Q: What does r2SCAN+rVV10 give for the (11-1) surface of NbCl4 (C2/m)?
A: The surface formation energy is 0.30 J/m².

Task: estimate the r2SCAN result for MgZn2-type KNa₂.
Answer: atomic volume 49.4 Å³ per atom
When it is measured, the volume is 49.76 Å³/atom (diffraction).

Task: estimate the r2SCAN result for the (112̄1) facet of CaLaZn₁₀ (P6/mmm).
Answer: surface formation energy 1.13 J/m²

Q: What does r2SCAN give for Cu₂BeSiS₄ (I4̄2m)?
A: The bulk modulus K is 94 GPa.

Task: estimate the HSE06, with a core hole and no reference result for Ti₉SnO₂₀ (C2/m).
Answer: mean O 1s BE (HSE06 with a core hole) 526.74 eV

Task: estimate the Meep, on r2SCAN result for Mg₁₄AlBi (P6̄m2).
Answer: ER of the wire-grid polarizer (WGP) at 193 nm -2.1 dB and WGP transmittance at 193 nm 30 %

Task: estimate the an optimally tuned hybrid (PBE-based, with a spin-orbit correction) result for BaTi(PO4)2 (C2/c).
Answer: calculated optimally tuned hybrid-functional separation between the lowest direct gap and the fundamental gap 0.02 eV

Q: What does r2SCAN give for the (1 1 2) facet of LiTiGa₆ (P4/mmm)?
A: The E_vac − E_F is 4.20 eV.